Simulation summary

At the r2SCAN+rVV10 level, monoclinic Ba11Ca7B12N24 in C2/m shows a formation energy of -1.3 eV atom⁻¹. At the DFT-r2SCAN level, cubic NiGa2 in Im-3m shows a ρ of 7.71 g/cm^3, a formation energy ΔE_cp relative to the most competing phases of 111 meV/atom, an atomisation energy per atom of 3.70 eV atom⁻¹ and a DOS(E_F) of 0.31 per eV per atom. At the derived from a search for surface states (r2SCAN) level, chalcopyrite ZnSiAs2 (remark: may differ on a face or cut of like energy) shows a surface band gap as a percentage of the bulk gap at the semi-local level of 47 %. At the vdW-DF-cx level, monoclinic TaSeBr in C2/m (nonmagnetic calculation) shows a ρ of 8.18 g/cm^3 and a DOS(E_F) of 0.292 per eV per atom. According to DFT-PBEsol, orthorhombic LiLaNi in Pnma has a calculated electronic band gap of 0.0 eV. When Ta3Si (PTi3 type, P42/n) is measured, the density is 14.11 g/cm³. At the DFT-r2SCAN level, Ta3Si in Cmcm shows a ρ of 14.05 g/cm^3, a formation energy ΔE_cp relative to the most competing phases of 45 meV/atom, an atomisation energy per atom of 7.57 eV atom⁻¹ and a DOS(E_F) of 0.43 per eV per atom. At the DFT-r2SCAN level, the (001) face of monoclinic SrYMgTaO6 in P21 shows a surface energy of 1.4 J m-2. According to DFT-r2SCAN, Ba2SrMgTa2O9 in P3m1 has a mean atomic volume of 13 Å^3/atom. At the r2SCAN+rVV10 level, orthorhombic Na2ZnH2Te in Pnma shows a formation energy of -0.5 eV atom⁻¹. When Cu2S (P43212) is measured, the volume is 15.02 Å³/atom (diffraction). At the DFT-r2SCAN level, monoclinic Cu2S in P21 shows a mean atomic volume of 15 Å^3/atom. According to r2SCAN+rVV10, rhombohedral Li6Ba2SrTe6 in R-3 has a calculated electronic band gap of 2.6 eV. According to DFT-r2SCAN, ScIn2GaO6 in R3 has a hydrogenic donor ionization energy E_D of 23.5 meV, an a_B* of a hydrogen-like donor of 20.6 angstrom and a static relative permittivity ε_r screening a point charge of 14.8. At the DFT-r2SCAN level, the (001) face of monoclinic Sr2Si3O8 in P21/c shows a surface energy of 0.9 J m-2. At the DFT-r2SCAN level, CsGdF4 in P21/m shows a ρ of 5.25 g/cm^3, a formation energy ΔE_cp relative to the most competing phases of 16 meV/atom and an atomisation energy per atom of 5.29 eV atom⁻¹. At the DFT-r2SCAN level, orthorhombic Bi2TiO5 in Cmc21 shows a shear elastic modulus of 39 GPa and a modulus of elasticity of 88 GPa. At the r2SCAN+rVV10 level, hexagonal BaTi3Bi5 in P6/mmm shows a magnetic moment of 0.0 μB/atom.